Simulation summary

HgCdMgS3 (P3m1, trigonal) was studied in DFT (PBEsol), where its Debye temperature from elastic constants equals 214.4 K.
Bi2Te2SeS (P-1, triclinic) was studied in r2SCAN meta-GGA, where its Debye temperature from elastic constants equals 129.7 K.
Sc2SbTe (P4/mmm, tetragonal) was studied in PET-OMat-S (machine-learned potential), where its Debye temperature from elastic constants equals 270.2 K.
CuZnIn (F-43m) was studied in DFT (PBEsol), where its Debye temperature from elastic constants equals 234.2 K.
Within DFT (PBEsol), TiSiC2 (P-4m2, tetragonal) is found to have a Debye temperature from elastic constants of 592.7 K.
Within DFT (PBEsol), ZnCd3Mg2Te6 (P-4m2, tetragonal) is found to have a Debye temperature from elastic constants of 173.6 K.
Mn3Co2O8 (P6_3mc, hexagonal) was studied in DFT (PBEsol) (remark: not the ground state), where its Debye temperature from elastic constants equals 619.6 K.
CuCsS (Cmcm, orthorhombic) was studied in DFT (PBEsol), where its Debye temperature from elastic constants equals 140.3 K.
Within DFT (PBEsol), CuPt3Mo4 (Cmm2, orthorhombic) is found to have a Debye temperature from elastic constants of 401.4 K.
Within DFT (PBEsol), Ca2N2S (C2/c, monoclinic) is found to have a Debye temperature from elastic constants of 446.2 K.
Within DFT (PBEsol), Al3Zr (R-3m, rhombohedral) is found to have a Debye temperature from elastic constants of 539.4 K. In the lab, Al3Zr (I4/mmm) shows a Debye temperature of 575 K (from elastic constants, from measured room-temperature elastic constants).
fcc Ru was studied in PET-OMAD-S (machine-learned potential), where its Debye temperature from elastic constants equals 561.8 K. As measured, Ru (P63/mmc) has a Debye temperature of 600 K (0 K).
Rb6H4IBr (C2/m, monoclinic) was studied in DFT (PBEsol), where its Debye temperature from elastic constants equals 155.9 K.
Within DFT (PBEsol), B2CSe (I-42d, tetragonal) is found to have a Debye temperature from elastic constants of 946.8 K.
Al2SiTe (I-42d, tetragonal) was studied in DFT (PBEsol), where its Debye temperature from elastic constants equals 330.6 K.
Within PET-OMat-S (machine-learned potential), Cd2HgMgTe4 (Cm, monoclinic) is found to have a Debye temperature from elastic constants of 153.8 K.